{"formula": "cesium sodium fluoride CsNaF3", "sg": "Pm-3m", "xc": "AM05", "computed bandgap [eV]": 0.0}
{"formula": "ScIn2GaO6", "sg": "R3", "xc": "rSCAN", "computed bandgap [eV]": 3.2}
{"formula": "(100)-oriented intermetallic AgCu2Sn surface", "sg": "P2_1/m", "case": "thickness t = 10.0 Å", "xc": "DFT-LDA", "computed bandgap [eV]": 0.0}
{"formula": "Sb2Se3", "sg": "Pnma", "case": "sheet, 1 monolayer", "xc": "PBE+D3", "computed bandgap [eV]": 0.8, "measured": "bulk Sb2Se3 (orthorhombic, Pnma): band gap 1.2 eV"}
{"formula": "(110)-oriented β-HgS surface", "sg": "F-43m", "case": "thickness t = 16.6 Å", "xc": "HSE", "computed bandgap [eV]": 1.1, "measured": "HgS (F-43m): optical gap 0.54 eV (film, absorption edge from transmission and reflection)"}
{"formula": "AlB2P3", "sg": "P3m1", "case": "(11-20) surface, 8.5 Å film", "xc": "r²SCAN", "computed bandgap [eV]": 0.7}
{"formula": "Sn3S4Se2", "sg": "C2/m", "case": "sheet, 1 monolayer", "xc": "PBE0@PBE", "computed bandgap [eV]": 2.4}
{"formula": "barium zirconium telluride BaZrTe6", "sg": "Amm2", "case": "sheet, 2-layer stack", "xc": "vdW-DF-C09", "computed bandgap [eV]": 0.0}